Computed values

DFT (PBEsol) gives cubic iron monosilicide (FeSi) [Pm3̄m] an average DOS within approximately ±0.4 eV of the Fermi level of 0.500 states/eV per atom, a Hill-averaged shear modulus GH of 120.0 GPa, a Hill Young's modulus EH of 311.6 GPa, a single-crystal elastic constant C11 of 473.1 GPa, a single-crystal elastic constant C12 of 150.4 GPa and a single-crystal elastic constant C44 of 98.24 GPa. Experimentally, FeSi (P213) has a shear modulus of 116.5 GPa (ultrasonic interferometry with synchrotron X-rays) and a Young's modulus of 312 GPa (polycrystal, 273 K, flexural resonance).

DFT (r2SCAN) gives a neutral Ti vacancy in Ti3ZnN [P63/mmc] (30-atom cell) a mean outward relaxation of the nearest neighbours around the defect of 0.057 Å and a largest host-atom relaxation distance of 0.088 Å.

DFT (PBEsol) predicts that monoclinic Ca₂MnV₂O₈ [C2/m] has an average DOS within approximately ±0.4 eV of the Fermi level of 0.354 states/eV per atom, an electron spin polarization in an energy window around EF of 24.07 %, a Hill-averaged shear modulus GH of 56.39 GPa, a Hill Young's modulus EH of 148.9 GPa, a maximum phonon frequency at Γ (simulation cell) of 694.5 1/cm and a maximum spin magnetic moment on a single atom of 2.590 μ_B.

PET-OMAD-S (machine-learned potential) gives hexagonal InVSe₂ [P6̄m2] a single-crystal elastic constant C44 of 2.61 GPa, a Poisson's ratio (Hill) of 0.381, a longitudinal wave velocity of the polycrystalline aggregate of 3.395 km/s, an isotropic aggregate VS of 1.490 km/s and a Debye temperature from elastic constants of 182.1 K.

r2SCAN+rVV10 predicts that a Zn atom occupying a Pt lattice site (7-fold site) in triclinic Nb₄Pt₅Sn₅ [P1] (1 out of 10) has a theoretical largest Eg near the Fermi energy of 0.502 eV and a theoretical ε(lowest unoccupied) − ε(highest occupied) of 0.038 eV.

hybrid DFT (HSE06) predicts that the (100) surface of LaNiGe3 [I4mm] (4.4 Å film) (remark: doubtful: it includes the strain energy of another functional's geometry) has a surface energy of 0.94 J m⁻².

BEEF-vdW gives monoclinic Y₆As₅Bi [C2/m] an average DOS within approximately ±0.4 eV of the Fermi level of 0.140 states/eV per atom.

hybrid DFT (HSE06) predicts that a Hg atom occupying an Au lattice site (site 4 of 7) in orthorhombic Au₁₃Cu₃ [Amm2] (1 out of 26) has an average DOS within approximately ±0.4 eV of the Fermi level of 0.227 states/eV per atom.

DFT (PBEsol) gives monoclinic PbSnSTe [P2₁/m] an incompressibility of 49 GPa.

DFT (r2SCAN) gives a (101̄0) slab of hexagonal Ta₂Co₃Sn [P6₃/mmc] (8.6-Å-thick slab) an average nearest-neighbor distance ⟨dNN⟩ of 2.409 Å, a separation of the film's two opposite outermost atomic planes of 7.393 Å and a shortest interatomic contact of 2.104 Å.

MACE-MPA-0 (machine-learned potential) gives rhombohedral InGa₂B₂Sb₅ [R3m] (remark: without LO-TO splitting) a highest optical phonon frequency at Γ of 472 1/cm.

PET-OMat-S (machine-learned potential) gives orthorhombic In₄Ga₄Al₄P₁₁N [Fmm2] a formation energy of -0.39 eV atom⁻¹.